CrVI₄ [P1̄] by r²SCAN+U+rVV10 → max. atomic-sphere spin moment m_s 3.74 μB
RbNaCoI₄ [P2₁/m] by r²SCAN+U+rVV10 → max. atomic-sphere spin moment m_s 2.58 μB
PbCuCoF₆ [C2/c] by r²SCAN+U → max. atomic-sphere spin moment m_s 2.62 μB
Mn4CoZnN2 [P-6m2] by DFT (r2SCAN) → max. atomic-sphere spin moment m_s 3.02 μB
TlCdCoCl5 [C2/c] by r²SCAN+U+rVV10 → max. atomic-sphere spin moment m_s 2.59 μB
Mn2FeF6 [P42/mnm] by r²SCAN+U → max. atomic-sphere spin moment m_s 4.24 μB, mean spin-splitting energy over the uppermost 1 eV of the occupied bands 0.055 eV, avg. spin splitting (CBM to CBM + 1 eV) 0.020 eV, energy difference E_non-AM − E_AM between the most stable non-altermagnetic and altermagnetic orders 3.7 meV per magnetic atom
FeNiP [I4̄m2] by DFT (r2SCAN) → max. atomic-sphere spin moment m_s 2.19 μB
CsCeCdSe₃ [Cmcm] by r²SCAN+rVV10 → max. atomic-sphere spin moment m_s 1.02 μB, energy difference E_non-AM − E_AM between the most stable non-altermagnetic and altermagnetic orders -0.5 meV per magnetic atom
MgMnSb [P4/nmm] by DFT (r2SCAN) → max. atomic-sphere spin moment m_s 3.73 μB
OsBrCl₆ [C2/c] by r²SCAN+rVV10 → max. atomic-sphere spin moment m_s 1.45 μB, energy difference E_non-AM − E_AM between the most stable non-altermagnetic and altermagnetic orders -7.9 meV per magnetic atom
Hg₂In₂PaI₆ [C2/m] by r²SCAN+rVV10 → max. atomic-sphere spin moment m_s 1.04 μB
UNi₂Si₂ [I4/mmm] by DFT (r2SCAN) → max. atomic-sphere spin moment m_s 2.13 μB
Rb₂NiOs₃O₁₂ [C2] by DFT (r2SCAN) → max. atomic-sphere spin moment m_s 1.39 μB
Na₃Ni₂CoO₆ [C2/m] by r²SCAN+U → max. atomic-sphere spin moment m_s 1.45 μB
potassium silver trifluoride [Pnma] by DFT (r2SCAN) → max. atomic-sphere spin moment m_s 0.46 μB, mean spin-splitting energy over the uppermost 1 eV of the occupied bands 0.003 eV, avg. spin splitting (CBM to CBM + 1 eV) 0.00 eV, energy difference E_non-AM − E_AM between the most stable non-altermagnetic and altermagnetic orders 1.7 meV per magnetic atom; vs measured: ordered moment 0.47 μB (orthorhombic distorted perovskite, for Ag, 2 K, powder neutron diffraction)
Cr₂PdPt₉ [P4/mmm] by DFT (r2SCAN) → max. atomic-sphere spin moment m_s 3.13 μB
MgMnRh2 [P4/mmm] by DFT (r2SCAN) → max. atomic-sphere spin moment m_s 3.79 μB
Ra₂VCl₆ [P2₁/c] by r²SCAN+U+rVV10 → max. atomic-sphere spin moment m_s 2.44 μB, mean spin-splitting energy over the uppermost 1 eV of the occupied bands 0.001 eV, avg. spin splitting (CBM to CBM + 1 eV) 0.010 eV
beta-RbMnCl₃·2H₂O by r²SCAN+U → max. atomic-sphere spin moment m_s 4.25 μB
CuGa₂O(SeO₃)₃ [Pmna] by r²SCAN+U → max. atomic-sphere spin moment m_s 0.72 μB, energy difference E_non-AM − E_AM between the most stable non-altermagnetic and altermagnetic orders -2.2 meV per magnetic atom
BaCoPdSb2 [P4/nmm] by DFT (r2SCAN) → max. atomic-sphere spin moment m_s 1.83 μB
Zr₂TiAgN [P4/mmm] by DFT (r2SCAN) → max. atomic-sphere spin moment m_s 0.45 μB
Bi₂NiRuO₆ [P2₁/c] by r²SCAN+U → max. atomic-sphere spin moment m_s 1.68 μB, energy difference E_non-AM − E_AM between the most stable non-altermagnetic and altermagnetic orders -1.0 meV per magnetic atom
Ca₃Mn₄Ge₄ [I4̄3m] by DFT (r2SCAN) → max. atomic-sphere spin moment m_s 3.52 μB, energy difference E_non-AM − E_AM between the most stable non-altermagnetic and altermagnetic orders -42 meV per magnetic atom
CsCoF4 [I4/mcm] by r²SCAN+U → max. atomic-sphere spin moment m_s 3.08 μB, mean spin-splitting energy over the uppermost 1 eV of the occupied bands 0.010 eV, avg. spin splitting (CBM to CBM + 1 eV) 0.004 eV, energy difference E_non-AM − E_AM between the most stable non-altermagnetic and altermagnetic orders 0.3 meV per magnetic atom
AgIrF6 [C2/m] by DFT (r2SCAN) → max. atomic-sphere spin moment m_s 0.83 μB
BaAuCrTe₃ [P2₁/m] by r²SCAN+rVV10 → max. atomic-sphere spin moment m_s 3.23 μB
V₂Pd₈Ge [Immm] by DFT (r2SCAN) → max. atomic-sphere spin moment m_s 1.68 μB
EuBi₂O₄I [P4/mmm] by DFT (r2SCAN) → max. atomic-sphere spin moment m_s 6.01 μB
MnPd4Zn5 [P4/mmm] by DFT (r2SCAN) → max. atomic-sphere spin moment m_s 3.90 μB
NaV₂O₅ [Pmn2₁] by r²SCAN+U → max. atomic-sphere spin moment m_s 0.55 μB, energy difference E_non-AM − E_AM between the most stable non-altermagnetic and altermagnetic orders -23 meV per magnetic atom
V₄O₇F₅ [P1] by r²SCAN+U → max. atomic-sphere spin moment m_s 0.63 μB